HSE06@PBE predicts that a (110) slab of stishovite (SiO$_2$) (P4$_2$/mnm, no. 136) (t$_{film}$ = 11.8 Å) has an IP of 9.34 eV. Experiment gives SiO2 (amorphous) an ionisation energy of 9.4 eV.
PBEsol predicts that the (11-20) surface of MgCdTe2 (R3m) (6.9 Å film) has an IP of 5.48 eV.
PBEsol gives a (110) slab of chalcopyrite CuAlS$_2$ (t$_{film}$ = 7.5 Å) an IP of 5.57 eV.
LDA gives a (010) slab of ordered Ge$_{0.5}$Si$_{0.5}$O$_2$ (P2$_1$/c, no. 14) (t$_{film}$ = 8.6 Å) an IP of 8.73 eV.
PW91 predicts that a (010) slab of ordered Ga$_{0.4}$Al$_{0.6}$As$_{0.4}$Sb$_{0.6}$ (Cm, no. 8) (t$_{film}$ = 6.4 Å) has an IP of 4.88 eV.
HSEsol gives a (100) slab of ZrO$_2$ (P4$_2$/nmc, no. 137) (t$_{film}$ = 8.9 Å) an IP of 6.13 eV.
LDA predicts that a two-dimensional crystal of epsilon-InSe (3 layers thick) has an IP of 5.70 eV.
LDA gives a two-dimensional crystal of WO$_2$F$_2$ an IP of 9.04 eV.
PBE gives a (110) slab of sphalerite (ZnS) (t$_{film}$ = 17.1 Å) an IP of 6.02 eV. In the lab, the (110) surface of ZnS (F-43m) shows an ionisation energy of 7.5 eV ((110) face, photoemission).
LAK predicts that the (10-11) surface of BaCd2P2 (P-3m1) (3.4 Å film) has an IP of 4.05 eV.
revPBE predicts that the (100) surface of HfO2 (P42/nmc) (7.2 Å film) has an IP of 5.72 eV.
PBE gives a (010) slab of ordered In$_{0.5}$Ga$_{0.25}$Al$_{0.25}$As (Cm, no. 8) (t$_{film}$ = 8.4 Å) an IP of 5.04 eV.